* alpha-aluminium oxide (No. 167): HSE06+D3 (remark: of the electrons alone, at long wavelengths) refraction index 1.74, double refraction 0.00750; vs experiment: refractive index = 1.768 (sapphire, single crystal, at 587.6 nm), size of the birefringence = 0.0081 (sapphire, single crystal, at 600 nm)
* MgGa2S4 (C2/c): BLYP (remark: of the electrons alone, at long wavelengths) refraction index 2.36, double refraction 0.126
* HgBaS2 (No. 26): r²SCAN volume per atom 28.4 Å³ per atom; vs experiment: volume = 27.86 Å³/atom (296 K, diffraction)
* common salt, r2SCAN-D4 optimized structure: r²SCAN (remark: of the electrons alone, at long wavelengths) refraction index 1.56, double refraction 0.000; vs experiment: refractive index = 1.54 (rock salt, at 2000 nm)
* γ′-tetrairon mononitride: r²SCAN magnetic moment 2.18 μB per atom; vs experiment: saturation moment per atom = 1.8 μB
* LaRu4Sb12 (Im-3): vdW-DF-cx volume per atom 23.6 Å³ per atom
* CdBiO2Cl (No. 11): GGA-PBE formation energy -1.20 eV per atom
* lacunar spinel V4GaS8 (No. 216): DFT-LDA formation energy -1.05 eV per atom
* TbIG (No. 230): PBE+U (remark: 4f moments left out) magnetic moment 0.25 μB per atom; vs experiment: saturation moment per atom = 0.91 μB (garnet)
* gamma-Ni31Si12: r2SCAN0 formation energy -0.37 eV per atom; vs experiment: formation enthalpy = -1850 kJ/mol
* Pb3Y5 (No. 193): MS2 volume per atom 28.9 Å³ per atom
* NaCl-type caesium fluoride: rVV10 modulus of elasticity in shear (isotropic) 11.4 GPa, E_iso 30.2 GPa, ν_iso 0.326, elastic constant C11 58.5 GPa, elastic constant C12 14.1 GPa, elastic constant C13 14.1 GPa; vs experiment: shear modulus = 9.61 GPa (NaCl structure, polycrystal, 298 K, Voigt-Reuss-Hill average of single-crystal constants, from single-crystal elastic constants), Young's modulus = 25.41 GPa (NaCl structure, polycrystal, 298 K, Voigt-Reuss-Hill average of single-crystal constants, from single-crystal elastic constants), Poisson's ratio = 0.318 (Voigt-Reuss-Hill average of Haussühl's measured elastic constants), C11 = 44.06 GPa (NaCl structure, single crystal, 298 K, adiabatic, ultrasonic), C12 = 13.8 GPa (NaCl structure, single crystal, 298 K, adiabatic, ultrasonic)